Calculated properties

formula; symmetry; case; functional; remark; result; experimental value
NaBrF₂; R3̄m; -; HSE06 hybrid DFT; -; calculated VBM–CBM gap 3.1 eV; -
Mg₄Se₂STe; I4̄2m; -; PET-OMat-S (machine-learned potential); -; bulk modulus B_0 46 GPa; -
Hf3FeRh2; P4/mmm; -; AM05; -; "electronic density of states near the Fermi level (within about 0.2 eV) 0.740 states/eV per atom; spin polarization near E_F 13.93 %; maximum site-projected spin moment 0.419 μB"; -
RbK₄CuBi₂; R3̄m; -; HSE06 hybrid DFT; -; "stiffness matrix element C33 34.62 GPa; stiffness matrix element C44 0.48 GPa; Poisson's ratio ν_H in the Hill approximation 0.375"; -
MgHg3S4; R3m; -; r2SCAN+D4; doubtful: it includes the strain energy of another functional's geometry; formation energy from the elements -0.6 eV per atom; -
β-lead monoxide; Pbcm; -; HSE06 hybrid DFT; -; calculated E_g (direct) 3.235 eV; PbO (P4/nmm): smallest direct gap = 2.84 eV (300 K, optical absorption)
Sn3PtS7Te; R3m; +1% uniaxial strain along [0001]; HSE06 hybrid DFT; -; "calculated E_g (direct) 1.144 eV; strain energy per atom 0.706 meV atom⁻¹; tension-positive uniaxial stress 0.975 GPa"; -
Nb₂Rh₂In; I4/mmm; -; r2SCAN+D3(BJ)-ATM; -; electronic density of states near the Fermi level (within about 0.2 eV) 0.912 states/eV per atom; -
alpha-tetrafluoromethane; -; -; HSE06+D3; -; "volumetric mass density 2.177 g/cc; mean NN distance 1.326 Å; ∠(a, c) of the conventional cell 119.4 deg"; -
Cu₂Cr₃SbSe₈; R3̄m; parallel magnetic moments; OFR2; -; net spin moment 0.6 μB per atom; -
Cu₂HfSe₃; C2/m; -; PET-OMat-S (machine-learned potential); -; "isotropic shear modulus μ (Hill approximation) 22.59 GPa; Young's modulus (Voigt–Reuss–Hill average) 58.48 GPa; Poisson's ratio ν_H in the Hill approximation 0.294; longitudinal sound velocity v_l (polycrystalline) 3.310 km/s; transverse sound velocity v_t of the polycrystalline aggregate 1.787 km/s; Debye temperature from elastic constants 214.5 K"; -
ZrIr3Ge2Si2; Pm; -; MACE-MPA-0 (machine-learned potential); -; V/N 17 Å3/atom; -
Ba₃Bi₂N₇; I4/mmm; lattice parameters set to Ba₃Bi₂O₇ values; DFT-LDA; -; electronic density of states near the Fermi level (within about 0.4 eV) 1.062 states/eV per atom; -
ScPdAs2; P4/nmm; -; HSE06 hybrid DFT; -; electronic density of states near the Fermi level (within about 0.2 eV) 0.549 states/eV per atom; -
MgVCo₄Ga₂; P4/mmm; -; OFR2; -; "electronic density of states near the Fermi level (within about 0.2 eV) 0.617 states/eV per atom; spin polarization near E_F 74.26 %; maximum site-projected spin moment 0.384 μB"; -
CrPd₅Te; P4/mmm; 8 GPa; HSE06 hybrid DFT; -; maximum site-projected spin moment 3.786 μB; -
Zr₄MoN₄; I4/m; +1.5% (001) biaxial strain; revTPSS; -; electronic density of states near the Fermi level (within about 0.2 eV) 0.277 states/eV per atom; -
SrBiFeNbO₆; R3; -2.25% (0001) biaxial strain; r2SCAN meta-GGA; -; net spin moment 0.4 μB per atom; -
Sc₅Sb₄S; Immm; -2.4% [010] uniaxial strain, lateral dimensions fixed; GGA-PBEsol; -; "electronic density of states near the Fermi level (within about 0.2 eV) 0.273 states/eV per atom; strain energy per atom 8.267 meV atom⁻¹; tension-positive uniaxial stress -4.907 GPa"; -
UNiGa; P6̄2m; -; DFT-LDA; -; "electronic density of states near the Fermi level (within about 0.2 eV) 1.861 states/eV per atom; spin polarization near E_F 69.19 %; maximum site-projected spin moment 1.532 μB"; -
MgVI₄; C2/m; UUD spin structure; LDA+U; -; net spin moment 0.2 μB per atom; -
CaNiSb₂; P4/nmm; -; GGA-PBEsol; -; electronic density of states near the Fermi level (within about 0.2 eV) 0.498 states/eV per atom; -
UNiP₂; P4/nmm; -; PET-OMat-S (machine-learned potential); -; V/N 16 Å3/atom; -
C₄H₈CuN₂O₄; P2₁/c; 6 GPa; r2SCAN+D3(BJ); -; "direction-averaged hole mass m_h (harmonic mean) 3.317 m_e; maximum site-projected spin moment 0.669 μB"; -
CsMg₄SbP₂; P4/mmm; -; GGA-PBEsol; -; V/N 27 Å3/atom; -
VSnS₂Se₂; Pm; +4.5% (100) biaxial strain; rev-vdW-DF2; -; "longest Se–X distance (X = first-shell neighbor) 2.752 Å; strain along the (100) plane normal -5.149 %"; -
TlSnSbBr₆; P312; -; GGA-PBEsol; -; V/N 37 Å3/atom; -
Ba₄TiRu₃O₁₂; R3̄m; 7.5 GPa; r2SCAN meta-GGA; -; maximum site-projected spin moment 1.105 μB; -
titanium triselenide; Cmcm; -1.2% (010) biaxial strain; r2SCAN+D3(BJ); -; "longest Se–X distance (X = first-shell neighbor) 2.926 Å; strain along the (010) plane normal 0.482 %"; -
Zr3PdNiCuAl3; P-6; +1.5% biaxial strain in the (11-20) plane, other dimensions held; WC; -; electronic density of states near the Fermi level (within about 0.2 eV) 0.643 states/eV per atom; -
C₄Cl₄S₃; P1̄; -0.75% (001) biaxial strain; r2SCAN+D3(BJ); -; "strain energy per atom 0.193 meV atom⁻¹; mean in-plane stress σ_∥ (positive = tensile) -0.192 GPa"; -
In₂Ga₃P₄As; Cm; 2 GPa; GGA-PBEsol; -; direction-averaged hole mass m_h (harmonic mean) 0.169 m_e; -